{"formula": "CsH2PO4", "sg": "P21/m", "xc": "HSEsol", "elastic constant C33 [GPa]": 34.4, "elastic constant C44 [GPa]": 11.0, "elastic constant C66 [GPa]": 6.8}
{"formula": "C15 ZrFe2", "sg": "Fd-3m", "xc": "RPBE", "elastic constant C33 [GPa]": 212, "elastic constant C44 [GPa]": 83.3, "elastic constant C66 [GPa]": 83.3}
{"formula": "Zr2InC MAX phase", "sg": "P63/mmc", "xc": "r²SCANh", "elastic constant C33 [GPa]": 240, "elastic constant C44 [GPa]": 80.9, "elastic constant C66 [GPa]": 102}
{"formula": "cerium hexaboride", "sg": "Pm-3m", "xc": "DFT (PBEsol)", "elastic constant C33 [GPa]": 503, "elastic constant C44 [GPa]": 73.3, "elastic constant C66 [GPa]": 73.3, "measured": "C44 = 78 GPa (experiment of Nakamura et al. 1994)"}
{"formula": "ytterbium phosphide", "sg": "Fm-3m", "xc": "revPBE+D3", "elastic constant C33 [GPa]": 205, "elastic constant C44 [GPa]": 25.2, "elastic constant C66 [GPa]": 25.2, "measured": "C44 = 62 GPa (NaCl structure, single crystal, Brillouin scattering)"}
{"formula": "tungsten", "xc": "SCAN", "elastic constant C33 [GPa]": 570, "elastic constant C44 [GPa]": 144, "elastic constant C66 [GPa]": 144, "measured": "C44 = 151 GPa (bcc, single crystal, 298 K)"}
{"formula": "calcite-type manganese carbonate", "xc": "PBE+D3", "remark": "D3 may have made this false", "elastic constant C33 [GPa]": 120, "elastic constant C44 [GPa]": 39.4, "elastic constant C66 [GPa]": 57.9, "measured": "C33 = 133 GPa (Brillouin scattering), C44 = 44.5 GPa (Brillouin scattering), C66 = 66 GPa (Brillouin scattering)"}
{"formula": "antifluorite magnesium stannide", "xc": "PBE+D3", "elastic constant C33 [GPa]": 79.0, "elastic constant C44 [GPa]": 34.7, "elastic constant C66 [GPa]": 34.7, "measured": "C44 = 36.6 GPa (sound velocities)"}